Computed values

crystal  symmetry  system  theory  remark  result  experiment
HfZr7O12S4  P2221  -  r2SCAN  -  V/N 12.5 A^3/atom  -
Sc₃Hf₄Ir₄Pt₃Sb₇  Imm2, no. 44  -  r2SCAN  -  calculated minimum direct band gap 1.11 eV  -
La₈As₂O₈Se  C2/m, no. 12  -  r2SCAN+rVV10  -  shear modulus of elasticity 25 GPa; tensile modulus 66 GPa  -
SbBr3  Pnma  -  r2SCAN+rVV10  -  calculated VBM–CBM gap 3.28 eV  -
Cs₃AlO₃  C2/m, no. 12  (111̄)-oriented surface  r2SCAN  -  valence band maximum below the vacuum level 2.41 eV  -
Ta₂V₄O₉  C2/c, no. 15  -  r2SCAN+U  -  calculated minimum direct band gap 1.15 eV; calculated E_gap with SO coupling 1.06 eV  -
PbS  Pnma, no. 62  -  HSE06+D3  -  total magnetic moment per atom 0.00 μB per atom  -
Tl₃AsSe₃  R3m, no. 160  -  r2SCAN+rVV10  -  theoretical density 7.38 g/cc; energy above the convex hull of competing phases 88 meV atom⁻¹; atomisation energy per atom 2.89 eV per atom  density 7.7 g/cm³
Nb3Mo4  R-3m  spin-orbit: if heavy  r2SCAN  -  electrical resistivity of a square nanowire 8 nm wide at 300 K 14.2 μΩ-cm  -
AlNbO₃  Pmn2₁, no. 31  -  first-order quasi-harmonic phonons in HSE06 (with r2SCAN's k-mesh correction)  -  V(300 K) from first-order QHA with HSE06 10.96 A^3/atom; proportion of the positive thermal expansion contribution cancelled by negative-Grüneisen phonons at 300 K in HSE06 24 %  -
Zn₄PdO₅  P4₂/mmc, no. 131  -  DD-r2SCANH with spin-orbit coupling  -  calculated VBM–CBM gap 2.21 eV  -
MnSi  P4/mmm, no. 123  -  r2SCAN  -  shear modulus of elasticity 72 GPa; tensile modulus 183 GPa  -
brannerite-type MgV₂O₆  -  -  a fit to the RPA's screening (on r2SCAN's bands)  -  inverse screening length 1.39 Å⁻¹  -
MgV₂N₃  R3̄m, no. 166  -  a learned potential, on a structure that the potential relaxed and DFT didn't  -  V_MLIP (MLIP-relaxed geometry, not DFT-relaxed) 8.80 A^3/atom; energy of formation ΔE_f from a machine-learned interatomic potential at the geometry optimized with that potential rather than DFT -1.042 eV per atom; MLP-predicted formation energy with respect to competing phases for a structure relaxed by the MLP only, without DFT 44 meV atom⁻¹  -
Pb7Bi4Te11Se2  P-1  -  r2SCAN  -  calculated VBM–CBM gap 1.02 eV  -
Zr3Ti2AlSi2N  Cmcm  -  r2SCAN  -  theoretical density 5.37 g/cc; atomisation energy per atom 5.97 eV per atom; total DOS at the Fermi energy 0.488 per eV per atom  -
ErPdHg  P6̄2m, no. 189  -  r2SCAN  -  V/N 20.8 A^3/atom  -
Hf₂BeB₃  P6/mmm, no. 191  -  r2SCAN  -  bulk modulus B 219 GPa  -
Y2Pt3Cu  R-3m  -  r2SCAN  -  total magnetic moment per atom 0.00 μB per atom  -
NiIrSi  F4̄3m, no. 216  -  r2SCAN  -  pressure coefficient of the highest zone-center phonon frequency 3.14 cm⁻¹ per GPa; mode Grüneisen parameter γ_i for the highest zone-centre optical mode 1.79; pressure derivative of the highest Raman-active phonon frequency 3.14 cm⁻¹ per GPa; smallest zone-centre mode Grüneisen parameter γ_i (ω > 50 cm⁻¹) 1.79; hydrostatic bulk modulus 232 GPa; ω_max(Γ) without LO-TO splitting 406 cm-1  -
In₄GaP₅  I4̄, no. 82  -  HSE06  -  calculated VBM–CBM gap 1.58 eV  Ga0.2In0.8P (alloy, F-43m): band gap 1.54 eV (single crystal, 300 K, direct, absorption)
CsNdO₂  P6₃/mmc, no. 194  -  r2SCAN  -  E_f -2.77 eV per atom  -
Sr₅Al₂Sb₆  Pbam, no. 55  temperature: 300  derived from AMSET without the carriers' screening of phonons (r2SCAN's bands fitted to HSE06's, with spin-orbit coupling), and from the phonons' Boltzmann equation (r2SCAN+rVV10)  -  peak dimensionless figure of merit for electron carriers at 300 K with the calculated phonon thermal conductivity κ_ph 0.12  -
C15 Laves phase TaV₂  -  -  r2SCAN+rVV10  -  E_f -0.12 eV per atom  -
GdCuO2  P63/mmc  temperature: 300  Boltzmann equation in the hybrid HSE06  without scattering by spins  average κ_L at 300 K (HSE06, BTE) 19.99 W m-1 K-1; phonon thermal conductivity κ_ph at 300 K in the direction of poorest heat conduction, calculated with HSE06 17.9 W m-1 K-1  -
K₈Na₆Cu₃₀Au₁₅  P4/mmm, no. 123  wavelength: 633, thickness: 10  r2SCAN, from the optical spectrum  -  intraband plasma energy ħω_p 4.00 eV  -
Ag₂MgSiTe₄  Pc, no. 7  -  HSE06  -  calculated VBM–CBM gap 1.87 eV  -
RaAu  Pnma  -  linear response in r2SCAN  -  electron-phonon mass enhancement parameter λ at the r2SCAN level 0.29  -
Mg₂ZnS₃  Cmc2₁, no. 36  -  r2SCAN, for one domain at 0 K  -  magnitude of the longitudinal piezoelectric coefficient d_33 along c 8.0 pC/N  -
GeAs₂Te₄  C2/m, no. 12  (201̄)-oriented surface  r2SCAN+rVV10  -  γ_surf 0.27 J/m^2  -
GaAlB2O6  P21/c  -  r2SCAN  -  V/N 8.1 A^3/atom  -
2H delafossite CuCrO₂  -  temperature: 300  r2SCAN+U  without scattering by spins  phonon thermal conductivity κ_ph in the direction where it is highest, from the Boltzmann equation with r2SCAN+U at 300 K 77.81 W m-1 K-1; orientation-averaged κ_ph at 300 K with all elements monoisotopic (Boltzmann transport, r2SCAN with a Hubbard U correction) 69.66 W m-1 K-1; BTE-calculated LTC along the a axis at 300 K using r2SCAN+U 62.82 W m-1 K-1; lattice thermal conductivity along the b axis at 300 K (BTE, r2SCAN+U) 62.82 W m-1 K-1; κ_L along c at 300 K (r2SCAN+U, phonon BTE) 77.81 W m-1 K-1  CuCrO2 (R-3m): thermal conductivity 5.5 W/(m K) (polycrystal, 300 K)